DFT results

Within r²SCAN, Cr3AgS8 (C2/m) is found to have a theoretical band gap Eg of 0.00 eV.

ZrAl6 (Fm-3m) was studied in r²SCAN, where its K0 equals 91 GPa.

FeSn2C6P6 (P-31m) was studied in HSE06, where its theoretical band gap Eg equals 1.25 eV.

La4AsPTe2 (Pmm2) (ε_biax = -2% in the (001) plane) was studied in r²SCAN, where its unit-cell edge length a equals 4.308 angstrom, its unit-cell edge length b equals 6.193 angstrom, its unit cell dimension c equals 9.221 angstrom, its calculated density equals 6.187 g cm⁻³, its mean nearest-neighbour (NN) spacing equals 3.010 angstrom and its min. As–1NN distance equals 2.984 angstrom.

Sn7S6Se (R-3) (ε_biax = +2.25% in the (11-20) plane) was studied in mBEEF, where its strain energy equals 3.503 meV/atom and its average in-plane stress (σxx + σyy)/2 (tensile > 0) equals 0.763 GPa.

Within LDA, RhMnSe4 (C2/m) is found to have a net spin moment of 0.45 μB/atom.

ordered Sn0.5Ge0.125Si0.375 (Amm2) was studied in MACE-MPA-0 (machine-learned potential), where its formation enthalpy equals 0.11 eV atom⁻¹.

BiSbSe3 (Cc) was studied in revTPSS, where its theoretical minimum direct band gap equals 0.718 eV.

TiVCr2N4 (Pmmm) was studied in PBEsol (remark: doubtful: it relaxed to a cell whose proportions differ from the given one's by over 8%), where its DOS within ~0.4 eV of EF equals 0.581 states/eV per atom, its spin polarization near EF equals 4.13 % and its maximum local spin moment equals 2.234 μB.

Within GAM, Co2Pd6Ni (Fmmm) (ε_biax = +1.5% in the (001) plane) is found to have a net spin moment of 0.78 μB/atom.

Experimentally, unstrained Ni3Se4 (trüstedite, Fd-3m) has a density of 6.62 g/cm³ (calculated from X-ray cell). Within r²SCAN, spinel trinickel tetraselenide (ε_biax = +1% in the (001) plane) is found to have a calculated density of 6.619 g cm⁻³, a mean nearest-neighbour (NN) spacing of 2.329 angstrom, a min. Se–1NN distance of 2.302 angstrom, a longest Se–X distance (X = first-shell neighbor) of 2.414 angstrom and a strain component in the direction normal to (001) of -0.996 %.

MgGa2S2Se2 (P1) was studied in PBEsol, where its theoretical band gap Eg equals 2.18 eV.

SrMgZnF6 (P312) (ε_biax = -1% in the (0001) plane) was studied in HSE06, where its theoretical minimum direct band gap equals 7.833 eV, its strain energy equals 1.189 meV/atom and its average in-plane stress (σxx + σyy)/2 (tensile > 0) equals -1.139 GPa.

When NdS2 (P4/nmm) is measured, the volume is 21.65 Å³/atom (diffraction). Within PBEsol, neodymium disulfide (P21/c) is found to have a volume per atom of 20.5 Å3/atom.

A sheet of GeBiSbTe4 (biaxial strain ε∥ = +3.6%) was studied in HSEsol (remark: doubtful), where its VBM depth below vacuum equals 5.76 eV.

Within LDA, Li2ZnGeS2Se2 (Fmm2) (remark: doubtful) is found to have a hole effective mass mh* harmonically averaged over directions of 0.827 m0.

Within r2SCAN+D3(BJ), HfTaSe4 (P-3m1) (ε_biax = +1% in the (0001) plane) is found to have a volume per atom of 23.9 Å3/atom.

BaNiTe2O8 (R-3) (120° spin spiral) was studied in PBEsol, where its net spin moment equals 0.00 μB/atom.

Within r²SCAN, UPd5Al2 (I4/mmm) (ε_biax = +1.5% in the (110) plane) is found to have a net spin moment of 0.31 μB/atom.

Experiment gives MnB2 (P6/mmm) an ordered moment of 2.6 μB (for Mn, 77 K). Within rSCAN, MnB2 (Pmmn) is found to have a DOS within ~0.2 eV of EF of 0.203 states/eV per atom, a spin polarization near EF of -20.29 % and a maximum local spin moment of 1.029 μB.

PdNiCuIn (Pmmm) was studied in r²SCAN, where its calculated density equals 10.11 g cm⁻³, its mean nearest-neighbour (NN) spacing equals 2.660 angstrom, its unit-cell edge length a equals 3.676 angstrom, its unit-cell edge length b equals 3.845 angstrom, its unit cell dimension c equals 3.994 angstrom and its mean In-site bond distance (CN = 12) equals 2.715 angstrom.

Within sX-LDA, BaSrLaTaO6 (Cm) is found to have a theoretical minimum direct band gap of 5.013 eV.

ordered Cd0.25Mg0.75S0.625Te0.375 (P3m1) (ε_biax = +0.5% in the (0001) plane) was studied in HSE06, where its strain component in the direction normal to (0001) equals -0.392 %.

YScTe (P4/nmm) was studied in r²SCAN, where its K0 equals 72 GPa.